Calculated properties

At the HSE06@PBE level, BiSbSeTe$_{2}$ [#160] (remark: doubtful: the gap is so narrow that the bands may be crossed or inverted) shows a theoretical VBM–CBM gap of 0.04 eV. According to r2SCAN+D3(BJ), the (001) facet of rutile-type silica (film thickness 5.3 Å) has a theoretical VBM–CBM gap of 5.21 eV. In experiments on bulk SiO2 (P42/mnm), the optical gap is 8.75 eV (single crystal, 290 K, optical absorption threshold). According to HSE06, CsRbSnBr$_{2}$Cl$_{4}$ [#119] has a theoretical VBM–CBM gap of 3.24 eV. At the PBEsol level, rutile MgF2 [P42/mnm] shows a theoretical VBM–CBM gap of 7.03 eV. Experiment gives it a band gap of 12.4 eV (reflectance). According to HSEsol, a thin film exposing the (100) face of zinc oxide (thickness: approx. 11 Å) has a theoretical VBM–CBM gap of 2.58 eV. According to r2SCAN+rVV10, rock-salt TaC [Fm-3m] has a theoretical VBM–CBM gap of 0.00 eV. According to PBE, the (11-20) facet of In$_{3}$Al$_{2}$As$_{4}$Sb [#160] (film thickness 6.5 Å) has a theoretical VBM–CBM gap of 0.44 eV. According to r2SCAN, RuOs$_{3}$ [#44] has a theoretical VBM–CBM gap of 0.00 eV.